We ran PBE on the (1 1 0) surface plane of beta-MoNi4 (film 12.2 angstroms in thickness) and found that its work function is 4.52 eV.
When a neutral nitrogen vacancy defect (v_N) in rock-salt ScN (N-rich environment, 32 atoms per supercell) is calculated with PBE, the formation energy is 3.31 eV.
We ran PBE on a neutral germanium vacancy defect (v_Ge) (next to 4 Si) in Ge3Si2 (R-3m) (Ge-rich environment, 30 atoms per supercell) (remark: doubtful: it includes the strain energy of another functional's geometry) and found that its formation energy is 3.18 eV.
When a neutral oxygen vacancy defect (v_O) (site 8 of 8) in Cd3Al2SnO8 (Cm) (28-atom supercell, referenced to the pure elements) is calculated with PBEsol, the formation energy is 2.14 eV.
When a sheet of WMoS2O2 is calculated with PBEsol+U, the ionization potential is 5.60 eV.
When a boron-on-aluminum substitution (B_Al) (next to 1 Ag and 11 Al) in AgAl5 (P2/m) (1/30 substitution) is calculated with r2SCAN, the density of states within about 0.4 eV of the Fermi level is 0.323 states/eV per atom.
We ran r2SCAN on Si4GeC3 (P-43m) (remark: doubtful: it includes the strain energy of another functional's geometry) and found that its energy of mixing from SiC and SiGe in the F-43m structure is 427.5 meV/atom.
When a phosphorus-on-germanium substitution (P_Ge) (site 2 of 5) in Sn3Ge5 (P3m1) (dopant: P, 5%) is calculated with PBE, the calculated gap between filled and empty levels is 0.000 eV.
We ran r2SCAN on MnP-type PtGe (Pnma) (remark: doubtful: it includes the strain energy of another functional's geometry) and found that its formation energy is -0.48 eV per atom. In experiments on it, the formation enthalpy is -91 kJ/mol, or -0.47 eV per atom (by direct synthesis calorimetry).
We ran PBEsol on the (10-10) surface plane of wurtzite ZnO (film 11.2 angstroms in thickness) and found that its calculated band gap is 0.86 eV. Measurements on bulk ZnO (P63mc) find a band gap of 3.2 eV (300 K).
We ran PBE on the (0 0 1) surface plane of δ′-Ti2N (I41/amd) (film 8.8 angstroms in thickness) and found that its surface energy is 1.93 J/m².
When the (0 1 0) surface plane of TiVCo2Si2 (P21/m) (film 7.2 angstroms in thickness) is calculated with LDA, the work function is 4.81 eV.
We ran PBE on a neutral Si vacancy in SrCaSi (Pnma) (24-atom cell, from the pure elements) (remark: doubtful: it includes the strain energy of another functional's geometry) and found that its formation energy is 2.87 eV.
We ran PBE on Y3TlZnAsP3 (R3m) and found that its hole mass (harmonic mean over directions) is 0.813 m_e and its energy of mixing from Y3TlZnP4 and Y3TlZnAs4 in the P-43m structure is -0.501 meV/atom.
We ran PBE on a sulfur-on-nitrogen substitution (S_N) (site 6 of 8) in GeSi2N4 (Pm) (1/16 substitution) and found that its lattice constant a is 7.688 Å, its lattice constant b is 2.978 Å, its lattice constant c is 8.022 Å, its mean distance from the doped site to its 3 nearest neighbours is 2.302 Å and its change in volume per atom is 0.965 %.
We ran RPBE on the (1 1 0) surface plane of SnSiO4 (C2221) (film 15.3 angstroms in thickness) and found that its calculated smallest direct gap is 2.976 eV.